Simulation summary

At the PBE+D3(BJ) level, monoclinic Hf₃ZrSe₈ (space group C2/m) (-2.4% (100) biaxial strain, out-of-plane dimension fixed) shows a calculated band gap of 0.00 eV.
At the DFT (PBE) level, a two-dimensional structure of SnIn₂Te₄ shows a mean distance to the nearest neighbour of 3.002 Å, a height between the outermost atoms of 10.73 Å, a lattice constant a of 4.350 Å and a mean distance from the In site to its 6 nearest neighbours of 3.069 Å.
At the PBE+D3(BJ) level, hexagonal AlBN₂ (space group P6̄m2) shows a volume of 12.1 Å³ per atom.
At the revTPSS level, monoclinic WO₃ (space group P2₁/c) (+0.8% [001] uniaxial strain) (remark: doubtful: the cells may differ in a second way, such as a distortion that only some of them made, so their differences needn't come from the stated change) shows a hole mass (harmonic mean over directions) of 1.608 m_e.
At the PBE+U level, rhombohedral Sr₃CuVO₆ (space group R3̄c) shows a lattice constant a of 9.660 Å and a lattice constant c of 11.22 Å.
According to PET-OMat-S+D3(BJ) (machine-learned potential), monoclinic ScInAlN₃ (space group C2/m) has a bulk modulus of 208 GPa.
In experiments on unstrained SiC (3-layer polytype, F-43m), the highest zone-centre phonon is 795 cm⁻¹ (Raman). According to PET-OMat-S (machine-learned potential), 4H-SiC (space group P6₃mc) (biaxial ε∥ = +1.5%, (0001) plane) (remark: without LO-TO splitting) has a highest zone-center phonon frequency of 883 cm⁻¹.
According to PET-OMat-S (machine-learned potential), rhombohedral Mn₃Fe₈Co (space group R32) has a lowest optical phonon at the zone centre (negative if imaginary) of 144.6 cm⁻¹.
According to HSE03, a sheet of HfZrSn2Se8 (+2.4% uniaxial strain in its plane, at right angles to a shortest lattice vector) (remark: doubtful: the step to a band edge, which was taken from another method's bands, may not hold here) has a calculated band gap of 0.00 eV.
At the MACE-MPA-0+D3(BJ) (machine-learned potential) level, a sheet of Bi2Se2Te shows a lowest optical phonon at the zone centre (negative if imaginary) of 41.08 cm⁻¹.
According to LDA (VWN), InI (space group Cmcm) (at 1.5 GPa) has a calculated smallest direct gap of 1.021 eV.
According to DFT (r2SCAN), cubic perovskite PbMoO₃ has a bulk modulus of 208 GPa.
According to hybrid DFT (HSE06), orthorhombic GaAl₃As₃Sb (space group Imm2) has a calculated band gap of 1.04 eV.
According to DFT (PBE), Pd2BiAs (space group P-6m2) has a formation energy of -0.24 eV per atom.
According to DFT (PBE), Er6Mn23C (space group Fm-3m) has a formation energy of 0.00 eV per atom.
According to DFT (PBEsol), rhombohedral HfZrCN (space group R3m) has a volume of 12.0 Å³ per atom.